Calculated properties

compound & space group & case & theory & remark & result & observed \\
\hline
monoclinic WZnO4 (0 0 1) & - & 5.0 Å film & DFT-PBE & - & calculated band-gap energy 3.9 eV & - \\
pyrite-type PtBi2 & Pa-3 & (001) surface, 6.7 Å film & rev-vdW-DF2 & - & WF 4.4 eV & - \\
Rb2SnBr3Cl3 & Fmm2 & neutral Cl interstitial, 36-atom cell & r²SCAN+rVV10 & - & M_tot per cell 1 μ_B; highest spin magnetic moment among all atomic sites 0.470 μ_B & - \\
Cd3Se2S & Cmc21 & (010) surface, 7.4 Å film & HSE06@PBE & - & calculated band-gap energy 2.2 eV & - \\
IrTe2 (0 0 1) & Pa-3, #205 & 6.5 Å film & DFT-PBE & - & WF 4.6 eV & IrTe2 (P-3m1): work function = 5.3 eV (single crystal, (001) face, 298 K, photoemission secondary-electron edge) \\
W2Se3S & Cm & Nb substituting for W (site 1 of 3), 8.33% Nb & r²SCAN+rVV10 & - & calculated largest gap near E_F 1.019 eV; calculated HOMO-LUMO gap 0.000 eV & - \\
CsCNO (1 0 0) & Pnma, #62 & 11.7 Å film & DFT-PBE & - & calculated band-gap energy 4.4 eV & - \\
ordered W0.4Mo0.6 (1 0 0) & C2/m, #12 & 10.5 Å film & DFT-PBE & doubtful: it includes the strain energy of another functional's geometry & specific surface energy 3.3 J/m^2 & - \\
Sn2HfS5Se & Cm, #8 & 2D sheet, 2 layers & rev-vdW-DF2 & - & average electron effective mass 1.07 m₀ & - \\
PbSn2GeSi8 & Cm, #8 & - & GFN1-xTB (tight binding) & - & average volume per atom 25 Å³ per atom & - \\
BiLaOSe2 (1 0 0) & P4/nmm, #129 & 6.2 Å film & DFT-PBEsol & - & WF 3.6 eV & - \\
SnMn3 & P6_3/mmc, #194 & - & DFT-PBE & - & highest spin magnetic moment among all atomic sites 1.636 μ_B & ordered moment = 3 μB (for Mn, by neutron diffraction) \\
ordered In0.625Ga0.125Al0.25As & Pm, #6 & - & PET-OMat-S (machine-learned potential) & - & incompressibility 53 GPa & - \\
Pb3SnO4 & Pm & sheet, 1 layer & DFT (LDA) & doubtful & electron affinity χ 2.9 eV & - \\
ScCuS2 & P3m1 & - & MACE-MPA-0 (machine-learned potential) & - & average volume per atom 18 Å³ per atom & volume = 18.40 Å³/atom (diffraction) \\
Li5NCl2 (11-20) & R-3m, #166 & 5.4 Å film & DFT-PBEsol & - & calculated band-gap energy 1.6 eV & - \\
ordered CoSi0.25Ge0.75 (0 1 0) & Cm, #8 & 9.1 Å film & DFT-PBEsol & - & WF 4.9 eV & - \\
Ni2CoSi6 (1 0 0) & I4/mmm, #139 & 7.6 Å film & DFT-PBE & - & WF 4.9 eV & - \\
ordered Cd0.5Hg0.5Cl2 & C2/m, #12 & 2D sheet, 2 layers & HSEsol & - & calculated minimum direct energy gap 3.756 eV & - \\
alpha-GeTe (11-20) & R3m, #160 & 10.4 Å film & HSE06@PBE & - & VBM depth below vacuum 4.9 eV & - \\
Ta2Si (1 0 1) & I4/mcm, #140 & 7.8 Å film & DFT-PBEsol & - & WF 4.1 eV & - \\
Be2KBO3F2 & R32, #155 & neutral missing F atom, 36-atom cell & DFT-PBEsol & - & M_tot per cell 1 μ_B; highest spin magnetic moment among all atomic sites 0.153 μ_B & - \\
rock-salt SnSe & Fm-3m & (110) surface, 14.7 Å film & DFT-r2SCAN & - & ⟨d_NN⟩ 2.878 angstrom; separation of the film's two opposite outermost atomic planes 12.62 angstrom; smallest interatomic separation 2.814 angstrom & - \\
PtSnTe4 & P2/m, #10 & - & rev-vdW-DF2 & - & DOS near E_F (about ±0.4 eV) 0.406 states/eV per atom & - \\